First-principles data

According to DFT-r2SCAN, α-vanadium pentoxide has an average volume per atom of 12.7 Å3/atom. Measurements on V2O5 (Pmmn) find a volume of 12.65 Å³/atom (diffraction).
According to HSE12s, Cu6Sc3InMg2 [Immm] has an average volume per atom of 16.6 Å3/atom.
At the HISS level, AlB2-type HfB2 [P6/mmm] shows an average volume per atom of 9.8 Å3/atom. When it is measured, the volume is 9.90 Å³/atom (diffraction).
At the DFT-HSE06 level, Y5C [C2/m] shows an average volume per atom of 28.4 Å3/atom.
According to GFN1-xTB (tight binding), Al7P5As2 [R3m] has an average volume per atom of 21.5 Å3/atom.
At the r2SCAN+D3(BJ) level, PtZrHfS6 [P3m1] shows an average volume per atom of 21.2 Å3/atom.
At the DFT-r2SCAN level, Cu3HgO2 [P2] shows an average volume per atom of 14.9 Å3/atom.
According to optB88-vdW, IrRhZnAl [F-43m] (-0.8% biaxial strain in the (110) plane) has an average volume per atom of 13.6 Å3/atom.